{"formula": "Cs₂Ir₆Pd₃Te₁₂(0001)", "sg": "P3̄1m", "case": "slab: large", "xc": "DFT (r2SCAN)", "OH adsorption energy (r2SCAN) [eV]": 0.69, "OOH adsorption energy (r2SCAN) [eV]": 3.66, "E_ads(OH) − E_ads(OOH) (r2SCAN) [eV]": -2.97}
{"formula": "CdMgP₂Sr", "sg": "P2₁/m", "xc": "DFT (r2SCAN)", "ionisation energy of a hydrogen-like donor [meV]": 45.2, "aB* of a hydrogen-like donor [angstrom]": 9.8, "static dielectric constant for point-charge screening": 15.1}
{"formula": "Th3Si2", "sg": "P4/mbm", "lab value": "volume 25.50 Å³/atom (diffraction)", "xc": "DFT (r2SCAN)", "volume [Å^3/atom]": 25.7}
{"formula": "BiScTe₃", "sg": "R3m", "xc": "DFT (r2SCAN)", "incompressibility [GPa]": 23}
{"formula": "LiNbO3-type ZnTiO3", "sg": "R3c", "case": "(11-20) surface", "xc": "r²SCAN+U", "remark": "with the H2O split", "H₂O adsorption energy (ΔE_ads) at a cationic metal or metalloid center [eV]": -1.32, "adsorption energy difference (H₂O minus NH₃) at a metal or metalloid cation site [eV]": 0.10}
{"formula": "BaCdMoO₆Sr(001)", "sg": "P2₁", "case": "against: GaAs", "xc": "band alignment (HSE06, as a correction to r²SCAN+rVV10)", "remark": "from the mean of two faces 2.3 eV apart; about 1.6 eV more on a face of like energy", "hybrid-functional (HSE06) hole barrier ΔEv from GaAs for the most stable surface [eV]": 0.61}
{"formula": "Cs₂La₂S₃", "sg": "P3̄m1", "xc": "r²SCAN+rVV10", "D_calc [g/cc]": 4.15, "energy above the convex hull of competing phases [meV atom⁻¹]": 32, "cohesive energy [eV atom⁻¹]": 4.68, "DOS at EF [per eV per atom]": 0.40}
{"formula": "AlC₂Nb₄", "sg": "Cmcm", "xc": "DFT (r2SCAN)", "E_f [eV atom⁻¹]": -0.55}